According to DFT-PBE, monoclinic Zr4Ti2NbMoSi8 (Cm, no. 8) (uniaxial strain ∥ [010]: -2.4%) has a longest distance from Mo to its first shell of neighbours of 2.822 Å and a mean transverse strain of 0.786 %.
According to DFT-PBEsol, monoclinic BaCaMg4Bi4 (P2/m, no. 10) has a density of 5.844 g/cm³, a mean distance to the nearest neighbour of 3.012 Å, a lattice constant a of 7.918 Å, a lattice constant b of 4.807 Å, a lattice constant c of 8.291 Å and a β of the conventional cell of 90.30 °.
At the PBE+U level, rhombohedral Li2MgMn3O8 (R-3m, no. 166) shows a largest spin moment on one atom of 3.132 μB. Experiment gives Li2MgMn3O8 (cation-ordered cubic spinel, P4332) an ordered moment of 3 μB (powder, for Mn, 1.8 K, SQUID magnetisation isotherm up to 7 T).
According to SCC-DFTB (tight binding), lonsdaleite Si (uniaxial strain ∥ [1-100]: +1.2%) has a volume of 20.5 Å³ per atom. When unstrained Si (Fd-3m) is measured, the volume is 20.02 Å³/atom (298 K, diffraction).
At the BLYP level, rhombohedral CrCdTe2 (R3m, no. 160) shows a volume of 35.7 Å³ per atom.
According to DFT (LDA), Ba3Ca3InBiO2 (P-4m2) (remark: doubtful) has a density of states within about 0.2 eV of the Fermi level of 0.247 states/eV per atom.
At the DFT-PBE level, rhombohedral InGaAl2Se6 (R3, no. 146) shows an energy of formation of -0.59 eV per atom.
At the r2SCAN+rVV10 level, β-Si3N4 (initially P63/m) shows a computed smallest direct gap of 5.145 eV. Experiment gives Si3N4 (c (cubic), Fd-3m) a band gap of 4.8 eV.
At the LAK level, trigonal Ta2Pt3SSe9 (P3m1, no. 156) shows a density of states within about 0.4 eV of the Fermi level of 0.305 states/eV per atom.
At the RPBE level, tetragonal ZnN2 (I4/mmm, no. 139) shows an energy of formation of 1.10 eV per atom.
According to MACE-MPA-0 (machine-learned potential), monoclinic AlInGa2O6 (Cm, no. 8) (remark: without LO-TO splitting) has a top optical phonon of 754 cm⁻¹.
At the DFT-PBE level, AgCd2FeTe4 (Cm) (+2% biaxial strain in the (001) plane) shows a volume of 33.4 Å³ per atom.